Computed values

1. orthorhombic PbTiO$_{3}$ (Amm2): DFT (r2SCAN) mean atomic volume 12.6 Å³/atom [expt.: PbTiO3 (P4mm): volume 12.66 Å³/atom (90 K, diffraction)]
2. orthorhombic Cs$_{3}$AgSn$_{4}$ (Pmmn): r2SCAN+rVV10 calculated density 4.79 g cm⁻³, formation energy with respect to competing phases -16 meV atom⁻¹, atomisation energy per atom 2.78 eV per atom
3. cubic ZrTaCo$_{4}$(311) surface (F-43m): DFT (r2SCAN) surface energy per unit area 2.49 J m-2
4. MgZn4Te5 (I-4m2): hybrid DFT (HSE06) computed energy band gap 2.41 eV
5. AlCl3 (C2/m): r2SCAN+rVV10 formation enthalpy -1.86 eV per atom [expt.: formation enthalpy -705.5 kJ/mol (298 K, Kubaschewski thermochemical tables)]
6. o-Zr$_{3}$N$_{4}$, substitutional Te impurity at the Zr site: the study of a defect (r2SCAN, against HSE06's band edges) energy of formation of the defect with the Fermi energy at the gap centre, in the growth limit that favours it 4.07 eV
7. monoclinic Ga$_{8}$O$_{5}$(BO$_{4}$)(BO$_{3}$)$_{3}$ (Cm): derived from a search for surface states (r2SCAN) surface-to-bulk band gap ratio (semilocal DFT) 89 %
8. tetragonal RbNaS (P4/nmm): r2SCAN+rVV10 calculated density 2.86 g cm⁻³, formation energy with respect to competing phases -48 meV atom⁻¹, atomisation energy per atom 2.98 eV per atom